Calculated properties

When monoclinic Y₂C₂As (C2/m) is calculated with DFT (r2SCAN), the volume is 18.2 Å³/atom.
We ran DFT (PBE) on Na3MoO3N (Pmn21) and found that its volume is 16.4 Å³/atom. When it is measured, the volume is 15.96 Å³/atom (diffraction).
When tetragonal Cr₂Re₂Mn (I4/mmm) is calculated with DFT (PBE), the largest atomic moment is 2.44 μB, the magnetisation is 0.00 T, the size of the spin polarisation at Fermi level is 0.0 % and the lead of parallel spins over the best other order is -10 meV per magnetic atom.
When hexagonal Hf₂N₂Te (P6₃/mmc) is calculated with DFT (r2SCAN), the net magnetic moment is 0.00 μB/atom.
When rhombohedral ScAlO₃ (R3c) is calculated with hybrid DFT (HSE06), the net magnetic moment is 0.00 μB/atom.
When vacancy-ordered double perovskite Cs₂PtCl₆ is calculated with hybrid DFT (HSE06), the calculated least direct gap is 3.42 eV. In experiments on Cs2PtCl6 (Fm-3m), the optical gap is 2.16 eV (powder).
We ran DFT (PBE) on orthorhombic GaCrS₃ (Fddd) and found that its largest atomic moment is 2.56 μB, its magnetisation is 0.00 T and its lead of parallel spins over the best other order is -12 meV per magnetic atom.
We ran DFT (PBE) on cubic BaAu₃ (Pm3̄m) and found that its net magnetic moment is 0.00 μB/atom.